## Li2O2Pd (space group Immm)
rSCAN results
average volume per atom: 10 Å³ per atom
measured: volume = 10.41 Å³/atom (diffraction)

## alpha-Ta5Si3 (space group I4/mcm), -0.5% biaxial strain in the (110) plane
PBE results
DOS near E_F (about ±0.4 eV): 0.363 states/eV per atom

## elemental silicon (space group Pm-3m)
PBEsol results
average volume per atom: 16 Å³ per atom
measured: Si (Fd-3m): volume = 20.02 Å³/atom (300 K, diffraction)

## Al4Cu3Pt (space group P4/mmm)
EAM (force field) results
remark: doubtful: it relaxed to a cell whose proportions differ from the given one's by over 8%
C11: 62.40 GPa
C12: 96.78 GPa
C13: 86.67 GPa
C33: 178.1 GPa
C44: 41.72 GPa

## MoP (space group P-6m2), at 10 GPa
r2SCAN+rVV10 results
average volume per atom: 14 Å³ per atom
measured: MoP (P-6m2) at ambient pressure: volume = 14.35 Å³/atom (diffraction)

## HfO8Ti3 (space group C222)
HSE06 results
theoretical bandgap energy: 3.7 eV

## zirconium chloride (space group P2/c), (010)-plane biaxial strain: -1.2%
r2SCAN+rVV10 results
theoretical smallest direct gap: 3.985 eV

## ScInO3 (space group R32)
vdW-DF-cx results
remark: doubtful
directionally averaged hole effective mass (harmonic mean): 1.394 mₑ

## Co4Hf4Si7 (space group I4/mmm)
PBE results
average volume per atom: 14 Å³ per atom

## N5V2Zr3 (space group Immm)
LAK results
DOS near E_F (about ±0.2 eV): 0.370 states/eV per atom
spin polarization near the Fermi level: 45.28 %
largest atomic spin magnetic moment: 2.088 μ_B

## AlB2-type VB2 (space group P6/mmm)
SCAN results
remark: doubtful: it includes the strain energy of another functional's geometry
enthalpy of formation: -0.7 eV/atom
measured: formation enthalpy = -203.9 kJ/mol, or -0.7044 eV/atom (hexagonal)

## GaAl2As3 (space group P3m1), +2.4% biaxial strain in the (0001) plane
GFN1-xTB (tight binding) results
ΔE vs. the undeformed cell: 9.398 meV/atom
average in-plane stress (σ_xx + σ_yy)/2 (tensile > 0): 2.677 GPa

## C2NbSn (space group R3m)
PBEsol results
theoretical bandgap energy: 0.0 eV

## KLiNb2O6 (space group R3m), (0001)-plane biaxial strain: +1.6%
HSE06@PBE results
theoretical bandgap energy: 3.9 eV

## Br2HLiMg (space group P2/m)
PBEsol results
effective mass of electrons: 0.52 mₑ

## TiSi2O6 (space group C222), -3% biaxial strain in the (001) plane
r2SCAN0 results
theoretical smallest direct gap: 7.049 eV